compound	symmetry	case	functional	result	measured
gray As	R-3m	-	r2SCAN+D3(BJ)	lattice constant a 3.757 Å; lattice constant c 10.69 Å	a = 3.76, c = 10.548 Å (α (metallic, rhombohedral), 299 K)
TiAg₂(101̄1)	P6/mmm	4.5 Å thick	r2SCAN	surface energy 1.26 J/m²	-
Au13Cu3	Amm2	neutral Au vacancy (site 2 of 7), 32-atom cell	PBEsol	density of states within about 0.4 eV of the Fermi level 0.281 states/eV per atom	-
HfS₃ (hafnium trisulfide)	P2₁/m	point defect Na_Hf, 1-in-8 replacement	DD-r2SCANH	calculated widest gap near the Fermi level 0.834 eV; net spin moment of the cell 1 μB; largest spin moment on one atom 0.218 μB	undoped HfS3 (monoclinic P2_1/m, P21/m): band gap 2.45 eV (single crystal, UV-VIS absorption)